crystal & symmetry & system & method & remark & result & experimental value \\
\hline
ordered Hf0.5Zr0.5Se2 & - & ultrathin sheet, +2.4% biaxial strain in its plane & r2SCAN & - & EA 5.01 eV & - \\
Rb5PI2 & P4/mmm & at 0.5 GPa & PBE0@PBE & - & calculated smallest valence-to-conduction band gap at the same k-point 2.139 eV & - \\
AuAgSe & No. 63 & on the lattice of AgAuS & optB88-vdW & doubtful: it relaxed to a cell whose proportions differ from the given one's by over 8% & calculated smallest valence-to-conduction band gap at the same k-point 0.236 eV & - \\
TiSnAs2Se2 & Imm2 & - & MACE-MPA-0 (machine-learned potential) & - & lowest zone-center optical phonon frequency (negative if imaginary) 14.90 1/cm & - \\
CoPt2Ni & Cmmm & -0.75% biaxial strain in the (100) plane & EAM (force field) & not the ground state & E(ε) − E(0) 1.261 meV/atom; avg. in-plane stress (+ = tension) -2.106 GPa & - \\
Sn2ZrS6 & - & ultrathin sheet, on the lattice of TiSn2S6 & PBE & - & calculated E_g 0.89 eV & - \\
NbNaS2 & No. 194 & - & r2SCAN & - & mean atomic volume 17.9 Å3/atom & volume = 17.81 Å³/atom (diffraction) \\
InGaAl2O6 & Cm & +1% biaxial strain in the (001) plane & HSE06@PBE & - & calculated E_g 4.41 eV & - \\
ZrHf2GeO8 & No. 10 & - & MACE-MPA-0 (machine-learned potential) & - & mean atomic volume 12.1 Å3/atom & - \\
Ta5Nb5Ge6 & Cm & - & PET-OMat-S (machine-learned potential) & - & shear modulus (VRH average) 109.1 GPa; Hill Young's modulus E_H 274.0 GPa; polycrystalline Poisson's ratio ν (Hill average) 0.256; v_L (polycrystal) 5.481 km/s; polycrystalline shear wave velocity 3.140 km/s; Debye temperature from elastic wave velocities 404.5 K & - \\
YSc4AlN6 & Cm & - & r2SCAN & - & ⟨d⟩ from the Al site to its 6 NNs 2.195 Å & - \\
lithium zirconium nitride & No. 164 & - & MACE-MPA-0 (machine-learned potential) & - & second-order elastic constant C44 99.59 GPa; polycrystalline Poisson's ratio ν (Hill average) 0.198; v_L (polycrystal) 8.262 km/s; polycrystalline shear wave velocity 5.068 km/s; Debye temperature from elastic wave velocities 763.4 K & - \\